First-principles data

formula  symmetry  case  theory  remark  result  lab value
Ta3NbN4  C2  -  rev-vdW-DF2  doubtful  m<sub>e</sub>* 0.53 m_0  -
hexagonal HfSeTe  P-6m2, No. 187  ε<sub>biax</sub> = -1% in the (0001) plane  DFT-LDA  -  strain energy E<sub>s</sub> 1.716 meV/atom; avg. in-plane stress (+ = tension) -1.164 GPa  -
trigonal Ga<sub>2</sub>AlP<sub>3</sub>  P3m1, No. 156  -2.4% uniaxial strain parallel to [1-100]  HSE06@PBE  -  theoretical energy band gap 1.98 eV  -
alpha-Si<sub>3</sub>N<sub>4</sub>  -  +1.5% shear deformation between [1-100] and [0001]  GGA-PBE  -  mean nearest-neighbour distance 1.739 angstrom; minimum first-shell coordination distance d<sub>min</sub> of Si 1.729 angstrom; distance from Si to its farthest first-shell neighbor 1.764 angstrom  -
wurtzite GaAs  P63mc  -  GGA-PBEsol  -  C<sub>33</sub> 153.7 GPa; C<sub>44</sub> 34.49 GPa; Poisson's ratio ν<sub>H</sub> in the Hill approximation 0.245; Vickers hardness H<sub>V</sub> from an empirical formula 6.434 GPa; aggregate compressional wave velocity V<sub>P</sub> 4.883 km s⁻¹; isotropic aggregate V<sub>S</sub> 2.837 km s⁻¹  GaAs (F-43m): Poisson's ratio 0.24, nanoindentation hardness 8.4 GPa, longitudinal speed of sound 5.24 km/s, transverse speed of sound 3.35 km/s (single crystal, 300 K, piezoelectrically active shear mode)
Ta3FeS6  P6322  -  HSE06 hybrid DFT  -  theoretical energy band gap 0.00 eV  band gap 0 eV (metallic, no gap)
orthorhombic MnFePd<sub>3</sub>Ni<sub>3</sub>  Pmmm, No. 47  at 1.5 gigapascals  CHGNet 0.3.0 (machine-learned potential)  -  V/N 12.9 Å3/atom  -
FeTaS4  P-6m2  +4.5% biaxial strain in the (0001) plane  SCAN  -  total magnetic moment per atom 0.46 μ_B/atom  -
orthorhombic Gd<sub>2</sub>Pt<sub>3</sub>Si<sub>2</sub>  Pbam, No. 55  -  PBE+U  -  enthalpy of formation -1.15 eV atom⁻¹  -
InCl<sub>3</sub>  -  nanosheet, fixed InBr<sub>3</sub> cell  HSE06@PBE  -  VBM depth below vacuum 9.26 eV  -
monoclinic AlTaO<sub>4</sub>  C2/m, No. 12  P-1 ordering, 65% unlike pairs  GGA-PBE  -  relative energy vs. C2/m ordering 72.74 meV/atom  -
chalcopyrite CuTlSe<sub>2</sub>  -  ε<sub>biax</sub> = -0.75% in the (001) plane  GGA-PBEsol  -  lattice parameter along the a axis 5.798 angstrom; cell parameter along the c axis 11.90 angstrom; density ρ 7.072 g/cm^3; mean nearest-neighbour distance 2.465 angstrom; minimum first-shell coordination distance d<sub>min</sub> of Tl 2.698 angstrom; distance from Tl to its farthest first-shell neighbor 2.698 angstrom  unstrained CuTlSe2 (chalcopyrite, I-42d): a = 5.844, c = 11.65 Å (298 K, low-temperature form); unstrained CuTlSe2 (chalcopyrite, L.T., I-42d): density 7.11 g/cm³
layered perovskite Sr<sub>2</sub>RuO<sub>4</sub>  I4/mmm, No. 139  ε<sub>biax</sub> = -0.8% in the (001) plane  SevenNet-l3i5 (machine-learned potential)  -  strain energy E<sub>s</sub> 0.944 meV/atom; avg. in-plane stress (+ = tension) -1.402 GPa  -
trigonal CuZnO<sub>2</sub>  P3m1, No. 156  -  GGA-PBEsol  -  enthalpy of formation -0.96 eV atom⁻¹  -
rhombohedral PtFeNi<sub>2</sub>  R3m, No. 160  -  PET-OMat-S (machine-learned potential)  -  C<sub>44</sub> 71.40 GPa; Poisson's ratio ν<sub>H</sub> in the Hill approximation 0.308; aggregate compressional wave velocity V<sub>P</sub> 5.036 km s⁻¹; isotropic aggregate V<sub>S</sub> 2.652 km s⁻¹; Debye temperature from elastic constants 379.8 K  -
orthorhombic CdHgBe<sub>3</sub>Se<sub>5</sub>  Imm2, No. 44  -1.2% uniaxial strain parallel to [100]  vdW-DF2  -  m<sub>e</sub>* 0.15 m_0  -
Li2PNO2  Cmc21  +3% biaxial strain in the (010) plane, other dimensions held  GGA-PBEsol  -  m<sub>e</sub>* 0.58 m_0  -
PtNi3Si4  Pm  -  GGA-PBEsol  -  N(E) within ~0.2 eV of E<sub>F</sub> 0.268 states/eV per atom  -
MgO  -  ε<sub>biax</sub> = +2.4% in the (001) plane  GGA-PBEsol  -  density ρ 3.470 g/cm^3; mean nearest-neighbour distance 2.076 angstrom; minimum first-shell coordination distance d<sub>min</sub> of O 2.076 angstrom; distance from O to its farthest first-shell neighbor 2.155 angstrom; out-of-plane strain normal to (001) -1.375 %  unstrained MgO (Fm-3m): density 3.58 g/cm³ (Irtran 5)
WMoP2Br2  #187  at a pressure of 1 GPa  r2SCAN+rVV10  -  N(E) within ~0.2 eV of E<sub>F</sub> 0.971 states/eV per atom  -
InBN2  P-4m2  -  GGA-PBEsol  -  direction-averaged hole mass m<sub>h</sub> (harmonic mean) 0.302 m_0  -
monoclinic Nb<sub>4</sub>SiCN<sub>2</sub>  C2/m, No. 12  ε<sub>biax</sub> = +4.5% in the (001) plane  GGA-PBE  -  V/N 14.3 Å3/atom  -
orthorhombic CoIr<sub>2</sub>Si<sub>6</sub>  Immm, No. 71  -  PET-OMat-S (machine-learned potential)  -  wavenumber of the lowest-lying optical phonon at the Brillouin zone centre (negative if imaginary) 90.56 1/cm  -
trigonal Mg<sub>8</sub>S<sub>4</sub>Se<sub>3</sub>Te  P3m1, No. 156  ε<sub>biax</sub> = +0.75% in the (0001) plane  r2SCAN meta-GGA  -  strain energy E<sub>s</sub> 0.747 meV/atom; avg. in-plane stress (+ = tension) 0.687 GPa  -
white tin (Sn)  -  -0.8% uniaxial strain parallel to [110]  PET-OMAD-S (machine-learned potential)  -  V/N 26.7 Å3/atom  unstrained Sn (I41/amd): volume 27.06 Å³/atom (298 K, diffraction)
KNbO3  P4mm  -1.6% biaxial strain in the (001) plane  PET-OMat-S (machine-learned potential)  -  V/N 14.5 Å3/atom  unstrained KNbO3 (P4mm): volume 12.98 Å³/atom (diffraction)
trigonal Pt<sub>4</sub>S<sub>3</sub>Se<sub>5</sub>  P3m1, No. 156  -  optB88-vdW  -  N(E) within ~0.4 eV of E<sub>F</sub> 0.179 states/eV per atom; Hill shear modulus 30.38 GPa; E<sub>VRH</sub> 74.99 GPa; C<sub>11</sub> 170.6 GPa; C<sub>12</sub> 52.85 GPa; C<sub>13</sub> 28.52 GPa  -
orthorhombic ZnAg<sub>3</sub>  Cmmm, No. 65  -  PET-MAD-S 1.6 (machine-learned potential)  without LO-TO splitting  maximum zone-center phonon frequency (no LO-TO splitting) 189 1/cm  -
BeCdSSe  R3m  -  WC  -  direction-averaged hole mass m<sub>h</sub> (harmonic mean) 0.379 m_0  -
ZnI2O6  P21  -1.5% biaxial strain in the (001) plane  PET-MAD-S 1.6 (machine-learned potential)  -  strain energy E<sub>s</sub> 1.361 meV/atom; avg. in-plane stress (+ = tension) -1.021 GPa  -
cubic Fe  Fm-3m, No. 225  -  GGA-PBE  doubtful  N(E) within ~0.2 eV of E<sub>F</sub> 1.643 states/eV per atom; average v<sub>F</sub> 3.702 10⁵ m/s; Hill shear modulus 173.3 GPa; E<sub>VRH</sub> 432.0 GPa; C<sub>11</sub> 424.9 GPa; C<sub>12</sub> 213.8 GPa  Fe (bcc, Im-3m): shear modulus 81.6 GPa; Fe (α, Im-3m): Young's modulus 200 GPa
tetragonal Ga<sub>3</sub>InN<sub>4</sub>  I4/mmm, No. 139  fixed Sc<sub>3</sub>InN<sub>4</sub> cell  HSE03  -  theoretical energy band gap 0.00 eV  In0.25Ga0.75N (alloy, wurtzite, P63mc): band gap 2.71 eV (film, spectroscopic ellipsometry)